First-principles data

Pb<sub>8</sub>RhTi<sub>15</sub>O<sub>39</sub>F in Cm by r2SCANh → enthalpy of formation -2.73 eV per atom
InGaO<sub>2</sub> in R32 by r²SCAN → mass density 6.07 g cm⁻³, decomposition energy ΔE<sub>d</sub> (compound minus competing phases) 167 meV atom⁻¹, cohesion energy 4.25 eV per atom
InCl in Cmcm, interstitial hydrogen atom (H<sub>i</sub>) by the study of a defect (r2SCAN+rVV10, against HSE06's band edges) → E<sub>f</sub>(defect) at E<sub>F</sub> = (E<sub>V</sub> + E<sub>C</sub>)/2 for the most favorable chemical potentials 1.38 eV
NaHf<sub>2</sub>TaAl<sub>10</sub>Si in P4/nmm by r²SCAN → volume 17.1 A^3/atom
NdBi<sub>15</sub>SbOSe<sub>10</sub> in Pm by r2SCAN+rVV10 → mass density 8.12 g cm⁻³, decomposition energy ΔE<sub>d</sub> (compound minus competing phases) 92 meV atom⁻¹, total DOS at the Fermi energy 0.20 per eV per atom
BaSe3S4 in P3 by HSE06 → theoretical E<sub>gap</sub> 2.04 eV
Li<sub>2</sub>Hf<sub>6</sub>Os<sub>5</sub>Cu<sub>2</sub>Sb<sub>6</sub> in C2 by r²SCAN → mass density 12.50 g cm⁻³, decomposition energy ΔE<sub>d</sub> (compound minus competing phases) 103 meV atom⁻¹, cohesion energy 5.43 eV per atom
LuCo<sub>2</sub>P<sub>2</sub> in I4/mmm by r²SCAN → enthalpy of formation -0.99 eV per atom
CuInSi4P4 in P1, (100) surface by r²SCAN (remark: may be polar) → surface energy γ 1.15 J/m2
Al<sub>3</sub>AsS<sub>3</sub> in P3m1 by HSE06 with spin-orbit coupling where it matters, at 300 K → valence-band DOS effective mass m<sub>d</sub>* from HSE06 0.99 m₀
hexagonal perovskite Ba<sub>5</sub>Ta<sub>4</sub>O<sub>15</sub> by HSE06 → theoretical E<sub>gap</sub> 4.55 eV; vs experiment: band gap = 3.98 eV (powder, UV-vis diffuse reflectance)
Cu<sub>2</sub>Ni<sub>4</sub>(TeO<sub>6</sub>)(TeO<sub>3</sub>)<sub>2</sub> in P-1 by r2SCAN+U → shear modulus of elasticity 28 GPa, elastic modulus (E) 73 GPa